Calculated properties

DFT-r2SCAN gives Pb$_{3}$Ba$_{2}$CsF$_{11}$ (space group Cm, No. 8) an average volume per atom of 21 A^3/atom.

DFT-PBEsol gives Cs2BaW2O8 (space group R-3m) an average volume per atom of 19 A^3/atom.

DFT-r2SCAN gives PtLa$_{2}$CaGe$_{2}$ (space group Pnma, No. 62) an average volume per atom of 27 A^3/atom.

DFT-PBE predicts that NaCu2Se2 (space group I4/mmm) has an average volume per atom of 20 A^3/atom.

DFT-r2SCAN gives NiErSi$_{3}$ (space group Cmmm, No. 65) an average volume per atom of 16 A^3/atom. Experiment gives NiErSi3 (Cmmm) a volume of 16.12 Å³/atom (295 K, diffraction).

DFT-r2SCAN predicts that PtLu$_{2}$Li (space group Fm$\bar{3}$m, No. 225) has an average volume per atom of 20 A^3/atom.

r2SCAN+rVV10 gives beta-NiZrH (space group Cmcm, No. 63) an average volume per atom of 11 A^3/atom. Experimentally, NiZrH (Cmcm) has a volume of 11.76 Å³/atom (diffraction).

DFT-r2SCAN predicts that Sn$_{2}$Ti$_{4}$C$_{3}$ (space group P$\bar{3}$m1, No. 164) has an average volume per atom of 14 A^3/atom.

DFT-r2SCAN gives Be$_{55}$Au (space group P$\bar{6}$, No. 174) an average volume per atom of 8 A^3/atom.

DFT-r2SCAN predicts that PbPd$_{2}$Y$_{5}$ (space group I4/mcm, No. 140) has an average volume per atom of 26 A^3/atom.

DFT-r2SCAN gives GaRh$_{2}$Si (space group P2$_{1}$/m, No. 11) an average volume per atom of 14 A^3/atom.

r2SCAN+rVV10 predicts that Ba2ThC6 (space group C2/c) has an average volume per atom of 20 A^3/atom.

HSE06+D3 gives NbSe$_{2}$I$_{2}$ (space group P$\bar{1}$, No. 2) an average volume per atom of 28 A^3/atom.

DFT-r2SCAN predicts that ScIr2Si2 (space group I4/mmm) has an average volume per atom of 16 A^3/atom.

DFT-r2SCAN predicts that Sn$_{3}$Ir$_{2}$RhTh$_{3}$ (space group P$\bar{6}$m2, No. 187) has an average volume per atom of 23 A^3/atom.

r2SCAN+rVV10 gives KLi5O3 (space group P4/nmm) an average volume per atom of 10 A^3/atom.

DFT-PBEsol gives RhTaSb (space group Pnma, No. 62) an average volume per atom of 17 A^3/atom.

HSE06+D3 predicts that zinc aluminum telluride (space group I$\bar{4}$2m, No. 121) has an average volume per atom of 29 A^3/atom.

DFT (LDA) predicts that SnIn$_{2}$Pt$_{2}$ (space group P6$_{3}$/mmc, No. 194) has an average volume per atom of 20 A^3/atom.

r2SCAN+rVV10 gives BiRa$_{3}$BO$_{3}$ (space group Pmn2$_{1}$, No. 31) an average volume per atom of 28 A^3/atom.

r2SCAN+rVV10 predicts that MgNa$_{3}$SbS (space group P4/nmm, No. 129) has an average volume per atom of 26 A^3/atom.

DFT-r2SCAN gives barium hexafluoroplatinate (space group R$\bar{3}$, No. 148) an average volume per atom of 14 A^3/atom.

DFT-r2SCAN gives Cu$_{3}$I$_{2}$Cl (space group C2/m, No. 12) an average volume per atom of 26 A^3/atom.

DFT-r2SCAN gives AgCdInS3 (space group R3m) an average volume per atom of 23 A^3/atom.